Calculated properties

Task: estimate the PBEsol result for a palladium substitutional on titanium in tetragonal TiS₂ (titanium sulfide) (space group I4₁/amd, No. 141) (1 in 8).
Answer: lattice constant a 6.801 Å, lattice constant c 9.565 Å, mean distance from the doped site to its 6 nearest neighbours 2.394 Å and change in volume per atom -0.272 %

Q: What does r2SCAN give for an antimony substitutional on bismuth (site 1 of 3) in pavonite (Bi₃AgS₅) (1 in 18)?
A: The lattice constant a is 13.56 Å, the lattice constant b is 4.036 Å, the lattice constant c is 16.55 Å, the mean distance from the doped site to its 6 nearest neighbours is 2.822 Å and the change in volume per atom is -0.259 %.

Task: estimate the r2SCAN result for an arsenic substitutional on nitrogen (site 1 of 3) in monoclinic AlGa₃N₃P (space group Pm, No. 6) (1 in 12).
Answer: lattice constant a 5.540 Å, lattice constant b 3.374 Å, lattice constant c 5.866 Å, mean distance from the doped site to its 4 nearest neighbours 2.320 Å and change in volume per atom 4.834 %

Task: estimate the r2SCAN result for a fluorine substitutional on oxygen in pyrite-type IrO₂ (6.25% F).
Answer: lattice constant a 4.918 Å, mean distance from the doped site to its 3 nearest neighbours 2.088 Å and change in volume per atom 0.972 %

Q: What does r2SCAN give for ZrCuSiAs-type ZnLaAsO?
A: The lattice constant a is 4.091 Å and the lattice constant c is 9.105 Å.
In experiments on ZnLaAsO (P4/nmm), a = 4.096, c = 9.07 Å (single crystal, single-crystal X-ray diffraction).

Q: What does PBEsol give for an arsenic substitutional on iron (next to 8 Fe) in D03 AlFe₃ (1 in 24)?
A: The lattice constant a is 5.659 Å, the mean distance from the doped site to its 8 nearest neighbours is 2.417 Å and the change in volume per atom is 0.036 %.

Q: What does r2SCAN give for hexagonal Ti (space group P6/mmm, No. 191)?
A: The lattice constant a is 4.568 Å, the lattice constant c is 2.825 Å, the density is 4.672 g/cm³, the mean distance to the nearest neighbour is 2.700 Å and the shortest distance between two atoms is 2.637 Å.
Experimentally, it has a = 4.625, c = 2.813 Å (ω, hP2, metastable, decompressed). Experimentally, Ti (α, hcp, P63/mmc) has a density of 4.51 g/cm³ (293 K).

Task: estimate the r2SCAN result for orthorhombic ordered CoIn₀.₂₅Al₀.₇₅ (space group Pmmm, No. 47).
Answer: lattice constant a 2.898 Å, lattice constant b 4.107 Å, lattice constant c 8.191 Å, density 7.348 g/cm³, mean distance to the nearest neighbour 2.454 Å and mean distance from In to its 8 nearest neighbours 2.560 Å

Task: estimate the r2SCAN result for an oxygen substitutional on nitrogen (site 2 of 3) in triclinic ScHf₅N₅ (scandium hafnium nitride) (space group P-1, No. 2) (1 in 15).
Answer: lattice constant a 4.546 Å, lattice constant b 5.531 Å, lattice constant c 6.355 Å, mean distance from the doped site to its 6 nearest neighbours 2.301 Å and change in volume per atom -0.060 %

Q: What does r2SCAN give for P substituting for Si (site 8 of 8) in Si4CGe3 (space group Pmm2) (12.5% P)?
A: The lattice constant a is 3.713 Å, the lattice constant b is 3.782 Å, the lattice constant c is 20.89 Å, the mean distance from the doped site to its 2 nearest neighbours is 2.062 Å and the change in volume per atom is -0.085 %.

Task: estimate the r2SCAN result for Nb substituting for Ta in Sr2TaRuO6 (space group Fm-3m) (1 in 4).
Answer: lattice constant a 7.975 Å, mean distance from the doped site to its 6 nearest neighbours 1.978 Å and change in volume per atom -0.099 %

Q: What does HSE06 give for tetragonal ordered GaAs₀.₆Sb₀.₄ (space group I-4m2, No. 119)?
A: The lattice constant a is 4.153 Å, the lattice constant c is 29.29 Å, the density is 5.370 g/cm³, the mean distance to the nearest neighbour is 2.519 Å and the shortest distance between two atoms is 2.494 Å.

Task: estimate the HSE06 result for cubic Cs₂SeCl₆ (space group Fm-3m, No. 225).
Answer: lattice constant a 10.56 Å, density 3.141 g/cm³, mean distance to the nearest neighbour 2.702 Å and shortest distance between two atoms 2.405 Å
In experiments on it, a = 10.28 Å (K2PtCl6 type (J1_1)).

Q: What does r2SCAN give for tetragonal AgBaTeF (space group P4/nmm, No. 129)?
A: The lattice constant a is 4.546 Å and the lattice constant c is 9.707 Å.

Task: estimate the r2SCAN result for a lead substitutional on indium (site 3 of 3) in tetragonal GaIn₃P₂As₂ (space group P-4m2, No. 115) (1 in 12).
Answer: lattice constant a 4.176 Å, lattice constant c 23.86 Å, mean distance from the doped site to its 4 nearest neighbours 2.738 Å and change in volume per atom 1.546 %

Q: What does r2SCAN give for a silver substitutional on rhodium (site 2 of 3) in tetragonal intermetallic IrRh₅Pt₄ (space group P4/mmm, No. 123) (20% Ag)?
A: The lattice constant a is 2.741 Å, the lattice constant c is 19.65 Å, the mean distance from the doped site to its 12 nearest neighbours is 2.848 Å and the change in volume per atom is 2.285 %.

Task: estimate the HSE06 result for K2PdH3Cl (space group Amm2).
Answer: lattice constant a 3.936 Å, lattice constant b 9.209 Å, lattice constant c 7.723 Å, density 2.647 g/cm³, mean distance to the nearest neighbour 2.072 Å and mean distance from Cl to its nearest neighbour 2.454 Å

Q: What does r2SCAN give for a thallium substitutional on cadmium in orthorhombic CdP₂ (cadmium phosphide) (space group Pna2₁, No. 33) (1 in 8)?
A: The lattice constant a is 10.04 Å, the lattice constant b is 5.475 Å, the lattice constant c is 5.211 Å, the mean distance from the doped site to its 4 nearest neighbours is 2.751 Å and the change in volume per atom is 2.038 %.

Q: What does r2SCAN give for a phosphorus substitutional on nitrogen (4-fold site) in tetragonal Nb₄N₅ (niobium nitride) (space group I4/m, No. 87) (20% P)?
A: The lattice constant a is 7.255 Å, the lattice constant c is 4.290 Å, the mean distance from the doped site to its 4 nearest neighbours is 2.404 Å and the change in volume per atom is 11.43 %.

Task: estimate the r2SCAN+D3(BJ) result for an arsenic substitutional on oxygen in monoclinic AgNCO (space group P2₁/m, No. 11) (1 in 8).
Answer: lattice constant a 3.365 Å, lattice constant b 6.452 Å, lattice constant c 5.514 Å, mean distance from the doped site to its nearest neighbour 1.813 Å and change in volume per atom 5.331 %

Task: estimate the r2SCAN result for α-CaB₂H₈ (space group Fddd, No. 70).
Answer: lattice constant a 7.368 Å, lattice constant b 8.714 Å and lattice constant c 12.89 Å

Task: estimate the r2SCAN result for a niobium substitutional on hafnium in rhombohedral HfZr₃WC₅ (hafnium zirconium tungsten carbide) (space group R3m, No. 160) (1 in 4).
Answer: lattice constant a 3.266 Å, lattice constant c 39.89 Å, mean distance from the doped site to its 6 nearest neighbours 2.268 Å and change in volume per atom -0.222 %

Task: estimate the r2SCAN result for tetragonal ordered Hg₀.₂Zn₀.₈Te (space group I-4m2, No. 119).
Answer: lattice constant a 4.383 Å and lattice constant c 31.10 Å

Q: What does r2SCAN give for Cd substituting for Mg in MgMoPt6 (space group P4/mmm) (1 in 4)?
A: The lattice constant a is 3.940 Å, the lattice constant c is 7.892 Å, the mean distance from the doped site to its 12 nearest neighbours is 2.844 Å and the change in volume per atom is 0.687 %.